Calculated properties

When O3 Sr2 Zn1 (Pnma) (+2% (100) biaxial strain) is calculated with HSE06 hybrid DFT, the calculated energy band gap is 4.14 eV.
When F6 In1 La1 (R-3) is calculated with r²SCAN0, the calculated energy band gap is 9.41 eV.
When Ir1 Mo1 Ta2 (P4/mmm) is calculated with BEEF-vdW, the calculated energy band gap is 0.00 eV.
We ran HSE06 hybrid DFT on Al4CO4 (Cmc21) (+2.25% uniaxial strain along [001]) and found that its calculated energy band gap is 5.04 eV.
When dreyerite (BiVO4) (+1.6% strain along the [100] axis, no transverse cell relaxation) is calculated with PBE0, the calculated energy band gap is 4.70 eV.
We ran WC on As1 K2 Li1 (R3m) (fixed K2LiSb cell) and found that its calculated energy band gap is 0.27 eV.
We ran DFT-LDA on B1 Cl1 Mg2 N2 (C2/c) and found that its calculated energy band gap is 3.35 eV.
When S3 Se3 W1 Zr2 (P3m1) is calculated with DFT-LDA, the calculated energy band gap is 0.00 eV.
When Cd2 Pb1 Se4 Zn1 (Pm) ((001) in-plane biaxial strain of +2.4%, no out-of-plane cell relaxation) is calculated with DD-RSH-CAM, the calculated energy band gap is 1.37 eV.
When Ag2 P4 Sn2 Sr3 (P-3m1) (fixed Sr3Ag2Zn2P4 cell) is calculated with HSEsol, the calculated energy band gap is 0.00 eV.
When VSiO2 (R-3m) is calculated with r²SCAN+SOC, the calculated energy band gap is 0.00 eV.
We ran vdW-DF3-opt2 on Au2 Br1 Cs3 (Immm) (pressure: 3 GPa) and found that its calculated energy band gap is 1.68 eV.
When ScAuO2 (P63/mmc) (+1% biaxial strain in the (0001) plane, other dimensions held) is calculated with LAK, the calculated energy band gap is 2.48 eV.
When H1 I2 La1 (P63/mmc) is calculated with HSE12s, the calculated energy band gap is 3.88 eV.
When O5 V1 W1 (P4/n) is calculated with HISS, the calculated energy band gap is 4.34 eV.
We ran PBEsol+DMFT on BaNi2As2 (C2/m) and found that its calculated energy band gap is 0.00 eV. When it is measured, the band gap is 0 eV (a metal, no gap).